DFT results

Crystal	Space group	System	Method	Remark	Result	experiment
Ag-Pd-Sn compound Ag₅Pd₅Sn₂	Pmm2	17% unlike-species pairs, Pmm2 ordering	PBEsol	-	near-Fermi-level density of states (DOS, window half-width ≈ 0.4 eV) 0.399 states/eV per atom; configurational energy relative to the ordered Pmmm structure containing 67% unlike pairs 16.76 meV per atom	-
Sc2Bi2Sb2Te9	Cm	at 2 GPa	HSE06+D3(BJ)	-	calculated energy band gap 0.83 eV	-
Zr2Sn2S7Se	P3m1	-	r2SCAN+D3(BJ)	-	atomic volume 23.3 Å3/atom	-
Cu₂ZnSiSSe₃	Cm	50% unlike-species pairs, Cm ordering	PBEsol	-	atomic volume 20.0 Å3/atom	-
RbClF₆	R3̄m	-	BEEF-vdW	-	atomic volume 17.4 Å3/atom	-
La-Ga compound La₅Ga₃	P6₃/mcm	-	PET-OMAD-S (machine-learned potential)	-	atomic volume 29.1 Å3/atom	La5Ga3 (P4/ncc): volume 30.02 Å³/atom (diffraction)
ordered InP₀.₂As₀.₈	R3̄m	-	WC	doubtful: it includes the strain energy of another functional's geometry	ΔEf -0.08 eV/atom	-
K₂MnCl₄Br₂	I4/mmm	-	N12	-	maximum atom-resolved spin moment 2.764 μ_B; magnetocrystalline anisotropy energy (MAE, easy axis positive) -0.059 meV per atom; magnetocrystalline anisotropy energy density (positive for an easy axis) -0.347 MJ/m³; M_orb for the most magnetic atomic species -0.004 μ_B	-